Simulation summary

At the r²SCAN+rVV10 level, PbBiAlTe4 in P-3m1 shows a net magnetic moment of 0.0 μB/atom. At the HSE06 hybrid DFT level, CsAgPdBr6 in F-43m shows a computed band gap of 0.0 eV. At the r²SCAN+rVV10 level, K$_2$LiAlP$_2$ in Ibam, No. 72 shows a net magnetic moment of 0.0 μB/atom. According to r2SCAN meta-GGA, LiLuS$_2$ in I4$_1$/amd, No. 141 has a density of 5.26 g/cm³ and a cohesive energy of 5.04 eV/atom. According to r2SCAN meta-GGA, LuAuO$_2$ in R$\bar{3}$m, No. 166 (remark: without LO-TO splitting) has a highest zone-center phonon frequency of 665 cm-1. According to r²SCAN with independent particles and G0W0's gap, where absorption reaches 1 per μm, LiTaMoO$_6$ in P2$_1$/c, No. 14 (gap: G0W0, wavelength: 285, thickness: 500) (remark: by direct transitions alone, 0.10 eV above the indirect gap) has a photon energy at which absorption reaches 1 per μm of 3.86 eV. According to r2SCAN meta-GGA, NiAs-type PtBi in P6$_3$/mmc, No. 194 has a formation energy of -0.3 eV/atom. At the r²SCAN+rVV10 level, K2AgSb in P63/mmc shows a volume of 32 Å³/atom. Experiment gives K2AgSb (C2221) a volume of 33.97 Å³/atom (diffraction). At the r²SCAN+rVV10 level, Sr3As2O3Te3 in R3m shows a density of 5.12 g/cm³, an energy above competing phases of -5 meV/atom and a cohesive energy of 4.39 eV/atom. At the r²SCAN+rVV10 level, Ba$_2$RhH$_4$ in I4/mmm, No. 139 shows a net magnetic moment of 0.0 μB/atom. At the r²SCAN+D4 level, ordered ScBr$_{2.5}$Cl$_{0.5}$ in Cm, No. 8 shows a net magnetic moment of 0.0 μB/atom. According to r2SCAN meta-GGA, RbAcHf$_2$O$_6$ in Pmn2$_1$, No. 31 has a volume of 14 Å³/atom. At the r2SCAN meta-GGA level, CeTi$_2$O$_6$ in P$\bar{3}$1m, No. 162 shows an electronic permittivity of 6.48, a lowest optical vibration at Γ of 25 cm⁻¹, a highest vibration at Γ, with the longitudinal shift of 725 cm⁻¹, a width of negative permittivity between 30 and 330 cm⁻¹ of 81 cm⁻¹ and a lowest polar vibration of 142 cm⁻¹. According to r2SCAN meta-GGA, LaNi$_4$Be in P$\bar{6}$m2, No. 187 has a formation energy of -0.3 eV/atom. According to r²SCAN+rVV10, Ba2ZnSe3 in Pnma has a net magnetic moment of 0.0 μB/atom. According to HSE06, of the electrons alone, at long wavelengths, TlBaInF6 in F-43m has a birefringence of 0.000 and a refractive index of 1.580.